Relaxed structures from a DFT study of Gd on Zn's site in ZnS (F-43m)

They can include metastable forms and reference structures, such as a clean host or a free molecule. Learned potentials proposed many of the starting structures, and made any amorphous part.

A periodic cell (GdS27Zn26, net moment 1 μB), relaxed in HSE06:
54
Lattice="-8.0852 0 8.0852 0 8.0852 8.0852 -8.0852 8.0852 0" pbc="T T T"
Zn -2.716 5.388 2.688
Zn -5.337 8.048 2.741
Zn -0.071 2.741 2.764
S -4.055 4.017 4.025
S -6.751 6.72 4.015
S -9.459 9.387 4.024
Zn -2.764 8.045 5.317
Zn -2.72 2.647 5.359
Zn -0.037 5.344 5.378
Zn -5.395 5.388 5.361
Zn -8.098 8.073 5.376
Zn -5.409 10.786 5.38
S -6.742 4.041 6.714
S -9.445 6.718 6.72
S -4.05 6.717 6.72
S -12.14 9.387 6.706
S -6.746 9.412 6.717
S -9.457 12.071 6.707
Zn -5.314 2.743 8.008
Zn -2.704 5.343 8.039
Gd -8.082 0.397 8.082
Zn -8.098 5.387 8.067
Zn -10.789 8.074 8.066
Zn -5.408 8.072 8.067
Zn -8.098 10.758 8.067
Zn -2.792 10.826 8.124
Zn -5.408 13.43 8.091
S -9.451 4.041 9.424
S -12.147 6.719 9.416
S -6.751 6.718 9.415
S -9.448 9.412 9.419
S -4.055 9.389 9.429
S -12.116 12.143 9.415
S -6.739 12.074 9.427
S -9.464 14.707 9.424
S -14.573 9.708 9.675
Zn -10.766 16.111 10.733
Zn -5.401 5.384 10.764
Zn -8.099 8.072 10.758
Zn -5.393 10.735 10.774
Zn -10.784 10.786 10.756
Zn -8.078 13.431 10.755
S -9.444 6.719 12.119
S -6.737 9.389 12.111
S -12.134 9.451 12.116
S -14.835 12.143 12.134
S -9.445 12.143 12.091
S -12.141 14.817 12.108
Zn -8.042 10.824 13.375
Zn -10.797 13.472 13.453
Zn -13.516 16.112 13.483
S -9.688 9.688 14.565
S -12.159 12.143 14.806
S -14.82 14.707 14.79

A periodic cell (GdS27Zn26, charge -1), relaxed in HSE06:
54
Lattice="-8.0852 0 8.0852 0 8.0852 8.0852 -8.0852 8.0852 0" pbc="T T T"
Gd -7.944 8.058 0.178
Zn -5.942 6.042 0.699
Zn -5.591 7.85 2.417
Zn -5.316 2.695 2.699
Zn -7.985 5.402 2.703
Zn -2.742 0.068 2.763
S -3.986 4.057 4.051
S -9.389 9.454 4.055
S -6.737 6.726 4.151
Zn -5.31 0.049 5.34
Zn -5.346 5.408 5.403
Zn -8.045 8.11 5.434
Zn -10.731 10.813 5.401
S -6.717 4.048 6.705
S -9.396 6.729 6.703
S -3.997 6.763 6.724
S -12.069 9.45 6.739
S -6.682 9.462 6.721
S -9.379 12.156 6.745
Zn -5.284 2.81 8.022
Zn -8.064 5.405 8.069
Zn -2.712 5.376 8.055
Zn -10.68 8.099 8.063
Zn -5.362 8.116 8.075
Zn -8.023 10.79 8.075
S -9.408 4.024 9.39
S -11.865 6.713 9.41
S -6.704 6.745 9.415
S -9.378 9.459 9.42
S -3.986 9.454 9.406
S -12.077 12.149 9.443
S -6.711 12.035 9.482
S -14.651 9.791 9.579
S -9.622 14.692 9.621
Zn -10.68 5.379 10.785
Zn -8.05 8.107 10.766
Zn -10.785 10.733 10.806
Zn -13.449 13.5 10.781
Zn -8.102 2.834 10.855
S -12.223 9.348 11.987
S -9.383 6.756 12.133
S -6.694 9.448 12.118
S -9.437 12.134 12.097
S -12.091 14.826 12.136
S -14.766 12.15 12.151
Zn -10.838 8.132 13.346
Zn -8.043 5.401 13.438
Zn -13.332 10.785 13.448
Zn -8.079 10.825 13.404
Zn -10.795 13.409 13.513
S -14.641 14.735 14.628
S -9.514 9.511 14.672
S -12.193 12.193 14.834
Zn -10.83 10.877 16.057

A periodic cell (GdS27Zn26, charge +1), relaxed in DD-RSH-CAM with forces of up to 0.23 eV/Å left:
54
Lattice="-8.0852 0 8.0852 0 8.0852 8.0852 -8.0852 8.0852 0" pbc="T T T"
Zn -2.731 2.725 0.028
Zn -5.313 5.31 0.004
Zn -0.046 2.747 2.726
Zn -5.338 8.073 2.747
Zn -2.778 0.041 2.75
Zn -8.084 5.311 2.772
S -4.057 4.048 4.029
S -6.757 6.742 4.024
S -9.443 9.432 4.034
Zn -5.335 0.041 5.31
Zn -0.037 5.32 5.3
Zn -2.738 8.065 5.348
Zn -8.061 2.724 5.356
Zn -2.709 2.707 5.375
Zn -10.78 5.395 5.391
Zn -5.403 5.401 5.372
Zn -8.101 8.089 5.389
Zn -5.409 10.767 5.391
S -6.749 4.053 6.726
S -9.442 6.736 6.729
S -4.057 6.739 6.73
S -12.134 9.433 6.727
S -6.754 9.427 6.731
S -9.442 12.135 6.73
Zn -5.36 2.747 8.038
Zn -2.788 5.322 8.048
Zn -8.095 5.406 8.076
Zn -10.783 8.089 8.07
Zn -5.415 8.086 8.077
Zn -8.098 10.777 8.072
Gd -8.063 16.044 8.109
S -9.444 4.053 9.424
S -12.146 6.741 9.415
S -6.748 6.735 9.425
S -9.44 9.428 9.416
S -4.064 9.431 9.422
S -12.148 12.102 9.446
S -6.757 12.142 9.415
S -14.716 9.553 9.538
S -9.622 14.652 9.597
Zn -10.797 5.401 10.77
Zn -5.41 5.393 10.76
Zn -8.096 8.087 10.757
Zn -10.78 10.766 10.764
Zn -5.407 10.795 10.766
S -9.438 6.738 12.117
S -12.123 9.444 12.136
S -6.75 9.43 12.109
S -14.81 12.104 12.107
S -9.463 12.09 12.148
S -12.138 14.791 12.119
S -14.658 14.651 14.635
S -9.513 9.507 14.747
S -12.108 12.089 14.794

A periodic cell (GdS27Zn26, net moment 1 μB), relaxed in DD-RSH-CAM:
54
Lattice="-8.0852 0 8.0852 0 8.0852 8.0852 -8.0852 8.0852 0" pbc="T T T"
Zn -2.714 5.387 2.686
Zn -5.337 8.045 2.742
Zn -0.071 2.745 2.773
S -4.055 4.02 4.025
S -6.753 6.721 4.015
S -9.46 9.383 4.022
Zn -2.764 8.041 5.318
Zn -2.724 2.64 5.356
Zn -0.042 5.343 5.383
Zn -5.397 5.386 5.362
Zn -8.098 8.071 5.378
Zn -5.408 10.784 5.38
S -6.743 4.039 6.714
S -9.444 6.717 6.721
S -4.051 6.717 6.722
S -12.143 9.383 6.705
S -6.745 9.412 6.716
S -9.46 12.062 6.703
Zn -5.305 2.747 8.006
Zn -2.699 5.341 8.033
Gd -8.083 0.421 8.081
Zn -8.098 5.383 8.067
Zn -10.787 8.071 8.066
Zn -5.409 8.069 8.067
Zn -8.098 10.754 8.067
Zn -2.8 10.829 8.126
Zn -5.412 13.428 8.096
S -9.45 4.039 9.422
S -12.147 6.719 9.413
S -6.753 6.718 9.413
S -9.449 9.413 9.419
S -4.053 9.385 9.43
S -12.111 12.149 9.418
S -6.736 12.066 9.43
S -9.447 14.712 9.407
S -14.567 9.717 9.681
Zn -10.759 16.104 10.726
Zn -5.4 5.384 10.764
Zn -8.099 8.07 10.757
Zn -5.389 10.728 10.778
Zn -10.784 10.784 10.757
Zn -8.073 13.43 10.75
S -9.442 6.719 12.118
S -6.736 9.384 12.113
S -12.133 9.452 12.116
S -14.832 12.15 12.138
S -9.447 12.149 12.087
S -12.142 14.82 12.108
Zn -8.041 10.828 13.366
Zn -10.798 13.473 13.452
Zn -13.522 16.105 13.491
S -9.693 9.697 14.559
S -12.163 12.149 14.804
S -14.837 14.711 14.807

A periodic cell (GdS27Zn26, charge -1), relaxed in DD-RSH-CAM with forces of up to 0.15 eV/Å left:
54
Lattice="-8.0852 0 8.0852 0 8.0852 8.0852 -8.0852 8.0852 0" pbc="T T T"
Gd -7.946 8.045 0.178
Zn -5.92 6.021 0.65
Zn -5.594 7.843 2.419
Zn -5.314 2.689 2.697
Zn -7.974 5.419 2.693
Zn -2.737 0.065 2.761
S -3.986 4.054 4.049
S -9.39 9.454 4.056
S -6.73 6.722 4.161
Zn -5.306 0.055 5.333
Zn -5.342 5.402 5.41
Zn -8.043 8.107 5.431
Zn -10.728 10.814 5.404
S -6.72 4.043 6.703
S -9.395 6.729 6.703
S -3.996 6.765 6.726
S -12.068 9.45 6.739
S -6.681 9.46 6.722
S -9.373 12.154 6.75
Zn -5.284 2.811 8.021
Zn -8.064 5.401 8.069
Zn -2.705 5.382 8.052
Zn -10.681 8.096 8.065
Zn -5.36 8.113 8.077
Zn -8.019 10.785 8.081
S -9.407 4.02 9.39
S -11.868 6.715 9.418
S -6.704 6.743 9.415
S -9.384 9.457 9.426
S -3.984 9.451 9.408
S -12.077 12.159 9.435
S -6.707 12.036 9.483
S -14.65 9.792 9.576
S -9.619 14.7 9.613
Zn -10.677 5.373 10.786
Zn -8.047 8.105 10.768
Zn -10.79 10.739 10.806
Zn -13.449 13.498 10.781
Zn -8.101 2.831 10.856
S -12.223 9.348 11.993
S -9.389 6.759 12.131
S -6.694 9.453 12.12
S -9.44 12.141 12.099
S -12.094 14.83 12.133
S -14.773 12.157 12.153
Zn -8.055 5.399 13.434
Zn -10.835 8.134 13.355
Zn -8.088 10.822 13.407
Zn -13.338 10.791 13.451
Zn -10.802 13.413 13.516
S -14.647 14.74 14.607
S -9.514 9.508 14.692
S -12.208 12.207 14.848
Zn -10.837 10.88 16.061
